Ba6PtAs2 [C2/m] by DFT (PBEsol) → elastic Debye temperature θD 100.9 K
Mg2TiAu3(110) slab [P4/mmm], 6.7 Å thick film by DFT (PBEsol) → E_vac − EF 4.2 eV
neptunium arsenide [Fm-3m] by DFT (r2SCAN) → atomic volume 25 A^3/atom [experiment: volume = 24.67 Å³/atom (diffraction)]
Ba2Mn2CoNiP4 [C222] by SOGGA11 → mean density of states in a window of roughly ±0.4 eV centred on EF 0.616 states/eV per atom, alloy formation enthalpy from the I-4m2 parent compounds BaMnCoP2 and BaMnNiP2 -8.821 meV per atom
LaRhIn [P-62m] by hybrid DFT (HSE06) → calculated bandgap 0.0 eV
ordered Fe3Al0.5In1.5Si3 [P1] by hybrid DFT (HSE06) → atomic volume 13 A^3/atom
gamma-trititanium pentoxide, substitutional Hf on the Ti site (Hf(Ti)) (site 2 of 2), substituted fraction x = 1/12 by DFT (r2SCAN) (remark: doubtful) → ΔE_sub -0.6 eV
CdZn2S3 [Imm2], (100) surface, 5.8 Å film by DFT (PBEsol) → γ_surf 0.5 J/m²
Ta3MoAs4P4 [Cm], neutral As vacancy (V(As)) (site 2 of 4), 36-atom supercell, referenced to the pure elements by r²SCAN+SOC (remark: doubtful: it includes the strain energy of another functional's geometry) → formation energy E_f 1.4 eV
La3Pd3PtGa4 [Imm2] by DFT (PBEsol) → bulk elastic modulus 93 GPa
Ba2SrAlO [P4/mmm] by hybrid DFT (HSE06) → atomic volume 31 A^3/atom
Ta2V3Mo [R-3m], Zr substituting for V, 1 in 12 by rMS-RPBEl (remark: doubtful: it includes the strain energy of another functional's geometry) → ΔE_sub 1.7 eV
In5Ga3Te2Se6 [P1], Bi substituting for Se (site 3 of 6), 1 in 12 by rVV10 (remark: doubtful) → total spin magnetic moment of the cell 0.183 μB, largest single-site spin moment (m_max) 0.033 μB
ZrTaCo4 [F-43m], neutral Ta-on-Zr antisite, 24-atom cell by MS0 → mean density of states in a window of roughly ±0.4 eV centred on EF 0.787 states/eV per atom, spin polarization near the Fermi level 30.54 %, total spin magnetic moment of the cell 19.09 μB, largest single-site spin moment (m_max) 1.290 μB
BaOsBiO6 [P312], neutral O vacancy, 27-atom cell, from the pure elements by hybrid DFT (HSE06) (remark: doubtful: it includes the strain energy of another functional's geometry) → formation energy E_f 0.1 eV
Ba2SrV3O9 [P-3m1] by DFT (r2SCAN) → atomic volume 12 A^3/atom